LC-ωPBE predicts that powellite (CaMoO4) (structure from r2SCAN relaxation) has a computed band gap of 10.46 eV. Measurements on it find a band gap of 4.5 eV (tetragonal scheelite, single crystal, optical absorption).

HSE06+D3 gives CdCl2-type I2Ni (space group R-3m, no. 166) a computed smallest direct gap of 2.50 eV. When I2Ni (P-3m1) is measured, the band gap is 2.03 eV (film, 1 layer, 2 K, scanning tunnelling spectroscopy).

DFT (r2SCAN) predicts that beta-Br8Nb3 (remark: the highest of several in any direction; with PBEsol+U's ε∞) has a longitudinal optical phonon frequency at the Γ point of 299 1/cm.

AM05 predicts that BiO8Se2V (space group P2_1/c, no. 14) has a volume of 14.1 Å³/atom. Experiment gives BiO8Se2V (P21/c) a volume of 13.71 Å³/atom (293 K, diffraction).

PBE+U predicts that lead hexaferrite (Fe12O19Pb) has a cell length a of 5.962 Å and a length of lattice vector c of 23.331 Å. In experiments on it, a = 5.89, c = 23.07 Å.

PBE0 predicts that Cl3In (space group C2/m, no. 12) has a volume of 31.3 Å³/atom.

BLYP gives w-AlN a highest vibrational frequency at Γ including longitudinal-transverse optical splitting of 878 1/cm. When AlN (P63mc) is measured, the zone-centre LO phonon is 112.8 meV, or 909.8 cm⁻¹ (wurtzite, A1 (Γ1)).

DFT (LDA) predicts that ZnSb2O6 (space group P42/mnm) has a cell length a of 4.641 Å and a length of lattice vector c of 9.260 Å. As measured, it has a = 4.66, c = 9.24 Å (tetragonal).

SCAN gives B6La (space group Pm-3m, no. 221) a cell length a of 4.143 Å. As measured, it has a = 4.156 Å (cubic hexaboride).

optB88-vdW predicts that scacchite (MnCl2) (space group R-3m) has a volume of 22.6 Å³/atom.

hybrid DFT (HSE06) predicts that Rh3Th (space group Pm-3m, no. 221) has an E_f of -0.91 eV atom⁻¹. When Rh3Th (Pm-3m) is measured, the formation enthalpy is -241 kJ/mol, or -0.625 eV/atom (high-temperature direct synthesis calorimetry).

rev-vdW-DF2 predicts that fluorite EuF2 (remark: the same as without the splitting, since it is a metal in rev-vdW-DF2) has a highest vibrational frequency at Γ including longitudinal-transverse optical splitting of 278 1/cm. Experimentally, it has a zone-centre LO phonon of 347 cm⁻¹ (fluorite, 298 K).

hybrid DFT (HSE06) predicts that BaAg2SnS4 (space group I222) has a computed smallest direct gap of 2.10 eV.

rev-vdW-DF2 gives As2Mn2Zn (space group P-3m1, no. 164) a spin moment at the Mn site of 3.12 μB.

HSEsol gives CsCl-type ITl a computed band gap of 2.00 eV. In the lab, ITl (Cmcm) shows a band gap of 2.79 eV.

B3LYP predicts that elpasolite AgBiBr6Cs2 has a stiffness matrix element C33 of 26.1 GPa, a stiffness matrix element C44 of 6.3 GPa and a stiffness matrix element C66 of 6.3 GPa. Measurements on it find a C44 of 10.1 GPa (single crystal, 293 K, Brillouin light scattering).

PBE+D3 gives cubic RuSe2 a cell length a of 5.937 Å. In experiments on it, a = 5.92 Å (C2 (pyrite type)).

r²SCAN0 predicts that anatase (O2Ti) has a computed smallest direct gap of 5.13 eV. Experiment gives it a smallest direct gap of 3.5 eV (anatase).

rev-vdW-DF2 predicts that L12 Al3Sc has a volume of 17.1 Å³/atom.

r²SCANh predicts that hexagonal B2V has a shear modulus of a randomly oriented polycrystal of 269 GPa, a Young's modulus of a randomly oriented polycrystal of 625 GPa, a ν_iso of 0.162, a stiffness matrix element C11 of 747 GPa, a stiffness matrix element C12 of 129 GPa and a stiffness matrix element C13 of 124 GPa. In experiments on B2V (P6/mmm), the Young's modulus is 510 GPa.

DFT (r2SCAN) gives α-WB (space group I41/amd) a length of lattice vector c of 16.878 Å. When WB (I41/amd) is measured, a = 3.115, c = 16.92 Å (α-MoB type, tetragonal).

DFT (r2SCAN) predicts that GdSi (space group Pnma, no. 62) has a spin moment at the Gd site of 7.23 μB.

r²SCAN+D3 gives CoP3 skutterudite a volume of 14.0 Å³/atom. When it is measured, the volume is 14.33 Å³/atom (diffraction).

SCAN gives SSeZr (space group P3m1, no. 156) a volume of 25.0 Å³/atom.

r²SCAN0 predicts that C2Cr3 (space group Pnma, no. 62) (remark: in its own antiferromagnetic order) has a total magnetic moment per atom of 0.00 μ_B/atom.

DFT (LDA) predicts that Ag2GeIn2Se6 (space group Cc, no. 9) has a computed smallest direct gap of 0.20 eV. In experiments on it, the optical gap is 1.59 eV (single crystal, 200 K).

r²SCANh predicts that Cs3Bi2I6Cl3 (space group P-3m1) has a computed smallest direct gap of 2.91 eV. In experiments on it, the optical gap is 2.07 eV.

BLYP predicts that thortveitite-type Mn2P2O7 (space group C2/m) (remark: of the electrons alone, at long wavelengths) has an optical index n of 1.84 and a double refraction of 0.0573. Experiment gives it a refractive index of 1.695 (at 589 nm).

BEEF-vdW predicts that hedenbergite (CaFeO6Si2) has a cell length a of 10.022 Å, a unit cell dimension b of 9.088 Å, a length of lattice vector c of 5.284 Å and a β angle of 104.33 degrees. As measured, CaFeO6Si2 (C2/c) has a = 9.845, b = 9.029, c = 5.245 Å (single crystal, 298 K, single-crystal X-ray diffraction, on the paper's own axes).

PBE0 gives TlCl (space group Pm-3m) a computed band gap of 3.58 eV. In the lab, it shows a band gap of 3.22 eV (indirect).

QSGW predicts that chalcopyrite MgSiP2 (space group I-42d) (on the r2SCAN structure) has a computed smallest direct gap of 2.65 eV. In the lab, it shows a band gap of 2.34 eV (chalcopyrite, UV-vis-NIR transmittance).

PBE+D3 gives diopside (CaMgO6Si2) (space group C2/c, no. 15) a cell length a of 9.784 Å, a unit cell dimension b of 8.915 Å, a length of lattice vector c of 5.271 Å and a β angle of 105.84 degrees. When it is measured, a = 9.747, b = 8.932, c = 5.249 Å (powder XRD, on the paper's own axes).